Simulation summary

Formula  Symmetry  measured  Theory  Remark  Result
Ba3Ni2O4(PO4)2  C2/m  -  PBE0  -  maximum local magnetic moment 0.81 μ_B; volume magnetization μ_0M 0.04 T
Cl6LiTi2  No. 43  -  PBE  -  maximum local magnetic moment 1.11 μ_B; volume magnetization μ_0M 0.17 T; energy advantage of parallel spin alignment over the best alternative arrangement 16 meV per magnetic atom
CaFeMg2Ni8  No. 166  -  r2SCAN  -  maximum local magnetic moment 2.92 μ_B; volume magnetization μ_0M 0.49 T; absolute spin polarisation at the Fermi level 53 %; energy advantage of parallel spin alignment over the best alternative arrangement 17 meV per magnetic atom
AgCo2F6  No. 1  -  r2SCAN+U  -  maximum local magnetic moment 3.10 μ_B; volume magnetization μ_0M 0.10 T; energy advantage of parallel spin alignment over the best alternative arrangement -91 meV per magnetic atom
IrMnRh  No. 44  -  r2SCAN  -  maximum local magnetic moment 3.56 μ_B; volume magnetization μ_0M 0.00 T; absolute spin polarisation at the Fermi level 0.0 %; energy advantage of parallel spin alignment over the best alternative arrangement -187 meV per magnetic atom
AuCs2F6Fe  No. 139  -  r2SCAN+U  -  maximum local magnetic moment 4.03 μ_B; volume magnetization μ_0M 0.00 T; energy advantage of parallel spin alignment over the best alternative arrangement -8 meV per magnetic atom
CoB2O4 (cobalt metaborate)  No. 7  -  r2SCAN+U  -  maximum local magnetic moment 2.53 μ_B; volume magnetization μ_0M 0.00 T; energy advantage of parallel spin alignment over the best alternative arrangement -7 meV per magnetic atom
BiCrCs5O3  No. 63  -  r2SCAN  -  maximum local magnetic moment 1.37 μ_B; volume magnetization μ_0M 0.00 T; energy advantage of parallel spin alignment over the best alternative arrangement -94 meV per magnetic atom
Fe3KO6  No. 63  -  r2SCAN+U  -  maximum local magnetic moment 3.95 μ_B; volume magnetization μ_0M 0.00 T; energy advantage of parallel spin alignment over the best alternative arrangement -29 meV per magnetic atom
IK3MnO3  No. 176  -  r2SCAN  -  maximum local magnetic moment 2.42 μ_B; volume magnetization μ_0M 0.00 T; energy advantage of parallel spin alignment over the best alternative arrangement -156 meV per magnetic atom
AsFe2Mn  No. 63  -  r2SCAN  -  maximum local magnetic moment 3.83 μ_B; energy advantage of parallel spin alignment over the best alternative arrangement -38.4 meV per magnetic atom
Be10Mn3O16  No. 10  -  r2SCAN+U  -  maximum local magnetic moment 2.46 μ_B; volume magnetization μ_0M 0.00 T
Na3CoF6 (sodium hexafluorocobaltate(III))  No. 2  -  r2SCAN+U  -  maximum local magnetic moment 3.16 μ_B; volume magnetization μ_0M 0.00 T; energy advantage of parallel spin alignment over the best alternative arrangement -1 meV per magnetic atom
Cl5Cs2IMo  No. 5  -  r2SCAN+U+rVV10  -  maximum local magnetic moment 1.43 μ_B; volume magnetization μ_0M 0.00 T; energy advantage of parallel spin alignment over the best alternative arrangement -1 meV per magnetic atom
ilmenite iron(II) titanate  -  ordered moment 4 μB (for Fe, approximate, neutron diffraction)  PBE  -  maximum local magnetic moment 3.37 μ_B; volume magnetization μ_0M 0.89 T; absolute spin polarisation at the Fermi level 100 %; energy advantage of parallel spin alignment over the best alternative arrangement 12 meV per magnetic atom
RbFeO2 (rubidium ferrite)  No. 46  RbFeO2 (Pbca): ordered moment 3.925 μB (for Fe, neutron powder diffraction)  r2SCAN+U  -  maximum local magnetic moment 3.67 μ_B; volume magnetization μ_0M 0.00 T; energy advantage of parallel spin alignment over the best alternative arrangement -338 meV per magnetic atom
AgCl4Cs2  No. 123  -  r2SCAN+rVV10  -  maximum local magnetic moment 0.36 μ_B; volume magnetization μ_0M 0.00 T; energy advantage of parallel spin alignment over the best alternative arrangement -12 meV per magnetic atom
PrFeCo3Si4  I4/mmm  -  r2SCAN  4f moments left out  maximum local magnetic moment 0.70 μ_B; volume magnetization μ_0M 0.12 T; absolute spin polarisation at the Fermi level 33 %; energy advantage of parallel spin alignment over the best alternative arrangement 4.3 meV per magnetic atom
Co2Mn3NaO8  No. 12  -  r2SCAN  -  maximum local magnetic moment 3.19 μ_B; volume magnetization μ_0M 0.32 T; energy advantage of parallel spin alignment over the best alternative arrangement -95 meV per magnetic atom
VOF2 (vanadium oxydifluoride)  No. 9  -  r2SCAN+U  the magnetic order is undecided  maximum local magnetic moment 0.78 μ_B; volume magnetization μ_0M 0.24 T; energy advantage of parallel spin alignment over the best alternative arrangement 0.0 meV per magnetic atom
2H-cuprous ferrite  -  CuFeO2 (delafossite, rhombohedral, R-3m): saturation moment per atom 1.25 μB (powder, in a saturating field, 8 K, pulsed-field magnetization); CuFeO2 (R-3m): ordered moment 4.4 μB (for Fe, by neutron diffraction)  PBE  -  maximum local magnetic moment 3.60 μ_B; volume magnetization μ_0M 0.00 T; energy advantage of parallel spin alignment over the best alternative arrangement -128 meV per magnetic atom
FeLi2O4  No. 31  -  r2SCAN+U  -  maximum local magnetic moment 1.47 μ_B; volume magnetization μ_0M 0.27 T; energy advantage of parallel spin alignment over the best alternative arrangement 2 meV per magnetic atom
FeLiNiO3  No. 44  -  r2SCAN+U  -  maximum local magnetic moment 3.97 μ_B; volume magnetization μ_0M 0.00 T; energy advantage of parallel spin alignment over the best alternative arrangement -104 meV per magnetic atom
CuNi2O8P2  No. 2  -  r2SCAN+U  -  maximum local magnetic moment 1.71 μ_B; volume magnetization μ_0M 0.00 T; energy advantage of parallel spin alignment over the best alternative arrangement -12 meV per magnetic atom